Computed values

ordered SnS0.5Se0.5 [Pmn2_1], pressure: 1.5 GPa; PBE0@PBE; theoretical smallest direct gap: 1.710 eV
CuS [P42/mmc]; DFT-PBE; density: 4.342 g/cm³; mean distance to the nearest neighbour: 2.302 Å; lattice constant a: 3.488 Å; lattice constant c: 6.011 Å; mean distance from the S site to its 4 nearest neighbours: 2.302 Å [experiment: CuS (hexagonal, P63/mmc): density 4.6 g/cm³ (298 K)]
Sn3Se5S, 2D form, strained +2% along both in-plane axes; DFT-HSE06 (remark: doubtful: the k-points may have missed a band edge, or a crossing of bands); ionization potential: 6.96 eV
Mg4GeSiO8 [F-43m]; MACE-MPA-0 (machine-learned potential) (remark: without LO-TO splitting); top optical phonon: 745 cm⁻¹
bismuth orthotantalate (BiTaO4) [Pmn2_1]; SevenNet-l3i5 (machine-learned potential); volume: 14.6 Å³ per atom [experiment: BiTaO4 (Pnna): volume 13.72 Å³/atom (diffraction)]
face-centered cubic titanium; spline MEAM (force field); energy relative to the hcp structure: 38.72 meV/atom
MoSnS2Te2 [Imm2]; SevenNet-l3i5 (machine-learned potential) (remark: without LO-TO splitting); top optical phonon: 352 cm⁻¹
Cd4NSbBr2 [I-4m2]; PET-OMAD-S (machine-learned potential); lowest optical phonon at the zone centre (negative if imaginary): -189.5 cm⁻¹